DFT results

1. B1 Hf3 N2 (Immm, no. 71), -0.75% (001) biaxial strain: r2SCAN meta-GGA cell length a 3.249 Å, unit cell dimension b 4.571 Å, c lattice constant 9.861 Å, volumetric mass density 13.02 g cm⁻³, mean nearest-neighbor separation 2.286 Å, shortest B–neighbor distance in the first coordination shell 2.286 Å
2. Co1 W1 (Pmma, no. 51): r2SCAN meta-GGA cell length a 4.263 Å, unit cell dimension b 2.641 Å, c lattice constant 4.552 Å, volumetric mass density 15.73 g cm⁻³, mean nearest-neighbor separation 2.574 Å, shortest W–neighbor distance in the first coordination shell 2.574 Å
3. Ge1 Si1 Sn1 (P3m1, no. 156), +2% (0001) biaxial strain: r2SCAN meta-GGA cell length a 4.257 Å, c lattice constant 10.15 Å, volumetric mass density 4.576 g cm⁻³, mean nearest-neighbor separation 2.518 Å, shortest Si–neighbor distance in the first coordination shell 2.349 Å, longest Si–X distance (X = first-shell neighbor) 2.607 Å
4. Ge1 O4 Ti1 (C2221, no. 20): DFT (PBEsol) cell length a 7.925 Å, unit cell dimension b 7.932 Å, c lattice constant 7.814 Å, volumetric mass density 2.495 g cm⁻³, mean nearest-neighbor separation 1.752 Å
5. tribarium silicate (Ba3SiO5) (I4/mcm, no. 140): r2SCAN meta-GGA cell length a 7.298 Å, c lattice constant 11.27 Å, volumetric mass density 5.752 g cm⁻³, mean nearest-neighbor separation 2.116 Å, average distance between Ba and its 8 nearest neighbours 2.868 Å [experiment: a = 7.302, c = 11.218 Å (diffraction)]
6. diiron carbide (Fe2C) (I4/mcm, no. 140): r2SCAN meta-GGA cell length a 4.837 Å, c lattice constant 4.567 Å, volumetric mass density 7.688 g cm⁻³, mean nearest-neighbor separation 2.116 Å [experiment: Fe2C (phase not stated): density = 7.185 g/cm³ (X-ray)]
7. Al4 Ba1 S4 Se4 Sr1 (C222, no. 21): r2SCAN meta-GGA cell length a 6.090 Å, unit cell dimension b 11.00 Å, c lattice constant 11.10 Å, volumetric mass density 3.470 g cm⁻³, mean nearest-neighbor separation 2.439 Å, shortest Ba–neighbor distance in the first coordination shell 3.309 Å
8. Ba2Tl2O5 (Ima2), +2.4% biaxial strain in the (001) plane: r2SCAN meta-GGA cell length a 17.62 Å, unit cell dimension b 6.434 Å, c lattice constant 5.932 Å, volumetric mass density 7.541 g cm⁻³, mean nearest-neighbor separation 2.286 Å, shortest Ba–neighbor distance in the first coordination shell 2.683 Å